formula, space group, system, functional, remark, result, measured
CoNiAl₂, P4/mmm, -, r2SCAN+SOC, -, net spin moment 0.25 Bohr magnetons per atom, -
YInO₂S, P4mm, -, DFT (PBEsol), -, bulk modulus B 96 GPa, -
NbRhCoNi₃, R3m, -, DFT (r2SCAN), not the ground state, E_form -0.21 eV/atom, -
Cs2K2BeAs2, R-3m, -, DFT (PBEsol), doubtful, static dielectric constant 9.0, -
Nb₄VCrMn₆, I4/mmm, -, AM05, doubtful: it includes the strain energy of another functional's geometry, E_form -0.10 eV/atom, -
BaMgAu₂Ga, I4̄m2, -, DFT (r2SCAN), -, bulk resistivity at room temperature 29.3 μΩ cm, -
Cu2HgGeTe2SSe, Cm, "+2.4% uniaxial strain along [001], other dimensions held", DFT (r2SCAN), without LO-TO splitting, highest optical phonon frequency at Γ 302 1/cm, -
Ta₃MoSiP₃, Amm2, -, DFT (PBEsol), -, lowest optical-branch frequency at the BZ center (negative for an imaginary mode) 87.04 1/cm; electron-phonon coupling strength λ 0.162; mean free path of electrons at room temperature 12.58 nm, -
CdMg4S4Se, I-4m2, -3% biaxial strain in the (110) plane, DFT (r2SCAN), -, lattice parameter along the a axis 4.101 Å; lattice constant c 27.85 Å; mass per unit volume 2.962 g/cm3; avg. NN distance rNN 2.461 Å; minimum distance from S to its nearest neighbors 2.438 Å; distance from S to its farthest first-shell neighbor 2.526 Å, -
HfZrSnSe₆, P312, -, HSE12s, -, computed electronic band gap 0.53 eV, -
Si₄C₃Ge, I4̄2m, uniaxial [110] strain of +0.5%, hybrid DFT (HSE06), -, computed smallest valence-to-conduction band gap at the same k-point 0.782 eV; E(ε) − E(0) 0.331 meV per atom; tension-positive uniaxial stress 1.729 GPa, -
Cs3Au2Br, Immm, -, DFT (PBEsol), -, E_form -0.71 eV/atom, -
SrAgO₂, C2/m, uniaxial [001] strain of +2.4%, DFT (r2SCAN), doubtful, ε∞ (isotropic average) 9.069; polarization-averaged long-wavelength refractive index 3.011, -
Mg₂Sc₆FeCo₃, I4mm, -, DFT (PBEsol), -, net spin moment 0.04 Bohr magnetons per atom, -
Co₂AlSi₂, P3̄m1, -, DFT (PBEsol), -, cell volume per atom 12.0 Å³/atom, -
BeMg₃Se₄, I4̄2m, -, PET-MAD-S 1.6 (machine-learned potential), -, lowest optical-branch frequency at the BZ center (negative for an imaginary mode) 92.40 1/cm, -
fluorite-type iron disilicide, -, (111) plane strained biaxially by +0.5%, r2SCAN+rVV10, -, cell volume per atom 12.7 Å³/atom, unstrained FeSi2 (P4/mmm): volume 12.88 Å³/atom (diffraction)
Mo₂SiP, P4mm, -, DFT (r2SCAN), -, D(E) averaged from about 0.2 eV below to about 0.2 eV above EF 0.342 states/eV per atom; average vF 5.290 10⁵ m/s; isotropically averaged Drude plasma energy 4.735 eV; Drude ħω_p (ab-plane component) 4.670 eV; intraband plasma energy for polarisation parallel to the c axis 4.863 eV; direction-averaged ρλ 13.15 10⁻¹⁶ Ω m², -
Sr2Ag2S2Se, C2/m, -, DFT (r2SCAN), -, cell volume per atom 25.4 Å³/atom, -
Ca₂ScNbO₆, Fm3̄m, -, MACE-MPA-0 (machine-learned potential), -, lowest optical-branch frequency at the BZ center (negative for an imaginary mode) -230.9 1/cm, -
InAuSb₂, P3m1, -, DFT (PBEsol), -, elastic modulus C44 8.42 GPa, -
VTaGe₄, C2/m, external pressure of 10 GPa, r2SCAN+SOC, -, D(E) averaged from about 0.2 eV below to about 0.2 eV above EF 0.307 states/eV per atom, -
As3PO4F4, P1, -, r2SCAN+D3(BJ), -, E_form -1.80 eV/atom, -
tin disulfide (SnS₂), R3̄m, "(0001)-plane biaxial strain: +1.6%, cell clamped out of plane", N12-SX, -, computed electronic band gap 2.23 eV, "unstrained SnS2 (berndtite, P-3m1): band gap 2.1 eV"